{"formula": "NbMoCr2N2 (110)", "sg": "P4mm, No. 99", "case": "4.2 Å film", "xc": "PBEsol", "remark": "doubtful", "work function [eV]": 4.11}
{"formula": "hcp Hf", "sg": "P63/mmc", "case": "(10-10) surface, 21.9 Å film", "xc": "r2SCAN", "work function [eV]": 3.90, "expt.": "Hf (P63/mmc): work function = 3.53 eV (thermionic)"}
{"formula": "B2 NiAl", "sg": "Pm-3m", "case": "(110) surface, 6.0 Å film", "xc": "LDA", "work function [eV]": 4.96, "expt.": "work function = 4.81 eV (CsCl structure (B2), (110) face, photoemission low-energy cutoff)"}
{"formula": "TiVO4", "sg": "I-4m2", "case": "(100) surface, 3.8 Å film", "xc": "PBE", "work function [eV]": 4.74}
{"formula": "L21 Ni2MnIn (110)", "case": "6.4 Å film", "xc": "PBE", "work function [eV]": 4.51}
{"formula": "hR3-calcium disilicide (10-11)", "case": "9.7 Å film", "xc": "r2SCAN", "work function [eV]": 4.01}
{"formula": "rock-salt TaC", "sg": "Fm-3m", "case": "(110) surface, 11.0 Å film", "xc": "PBEsol", "work function [eV]": 4.18, "expt.": "TaC (Fm-3m): work function = 3.8 eV"}
{"formula": "tetragonal WSi2", "sg": "I4/mmm", "case": "(110) surface, 11.4 Å film", "xc": "PBE", "work function [eV]": 4.30, "expt.": "WSi2 (I4/mmm): work function = 4.62 eV"}
{"formula": "AlB2P2As (11-20)", "sg": "P3m1, No. 156", "case": "5.2 Å film", "xc": "PBE", "work function [eV]": 5.25}
{"formula": "Sb", "case": "(0001) film, about 15 Å thick, with Ge for the outermost Sb", "xc": "HSE06", "remark": "doubtful: this k-mesh is coarse for a metal", "work function [eV]": 4.74}
{"formula": "SnGe (0001)", "sg": "R-3m, No. 166", "case": "14.4 Å film, hydrogen-capped", "xc": "PBE", "work function [eV]": 4.55}
{"formula": "VTaO4 (100)", "sg": "Cmmm, No. 65", "case": "13.1 Å film", "xc": "PBE", "work function [eV]": 4.23}